Calculations on olivine MnLiPO<sub>4</sub> with WC (remark: not the ground state) yield a total magnetic moment per atom of 0.71 μ_B/atom. Calculations on MnS2 (Fd-3m) with r2SCAN yield a total magnetic moment per atom of 0.99 μ_B/atom. With revPBE, we obtain for MnTlF<sub>4</sub> (P-43m, no. 215) a total magnetic moment per atom of 0.00 μ_B/atom. With PBE, we obtain for V<sub>8</sub>YSb<sub>5</sub> (Pmmn, no. 59) a total magnetic moment per atom of 0.00 μ_B/atom. With PBE+U, we obtain for PdFe<sub>3</sub>Na<sub>2</sub>O<sub>6</sub> (R-3m, no. 166) a total magnetic moment per atom of 0.33 μ_B/atom. With PBE, we obtain for FeSi (Fm-3m) (remark: not the ground state) a total magnetic moment per atom of 0.60 μ_B/atom. In the lab, FeSi (phase not stated) shows a saturation moment per atom of 0.1 μB (5 K, disordered alloy, per Fe atom, magnetisation measurements). Calculations on CoRh (R-3m, no. 166) (uniaxial [1-100] strain of +2%) with TPSS yield a total magnetic moment per atom of 1.17 μ_B/atom. With LDA, we obtain for VZrSe<sub>4</sub> (Pc, no. 7) (biaxially strained by -3.6% in the (001) plane, cell otherwise fixed) a total magnetic moment per atom of 0.17 μ_B/atom. Calculations on Mn3Fe3Ga2 (C2/m) (+2.4% biaxial strain in the (010) plane) with optB86b-vdW yield a total magnetic moment per atom of 1.23 μ_B/atom. With r2SCAN, we obtain for D022 Pt<sub>3</sub>V a total magnetic moment per atom of 0.26 μ_B/atom. As measured, Pt3V (I4/mmm) has a saturation moment per atom of 0.025 μB (4.2 K, high-field magnetization to 150 kOe). Calculations on AlGaFe<sub>4</sub>B<sub>4</sub> (Cmmm, no. 65) with PBEsol yield a total magnetic moment per atom of 0.49 μ_B/atom. Calculations on HfTiV2O8 (Cmm2) with PBE yield a total magnetic moment per atom of 0.17 μ_B/atom. With HSEsol, we obtain for Ni<sub>3</sub>SO<sub>6</sub> (R3, no. 146) (remark: not the ground state) a total magnetic moment per atom of 0.60 μ_B/atom. With LDA, we obtain for Fe2RuPb (Fm-3m) (on the lattice of Fe2RuGa) a total magnetic moment per atom of 0.92 μ_B/atom. With PBE, we obtain for Ni<sub>3</sub>Mn<sub>6</sub>Mo<sub>2</sub>V (R-3m, no. 166) a total magnetic moment per atom of 0.64 μ_B/atom. With LDA, we obtain for a 2D sheet of VWSe<sub>3</sub>Te a total magnetic moment per atom of 0.00 μ_B/atom.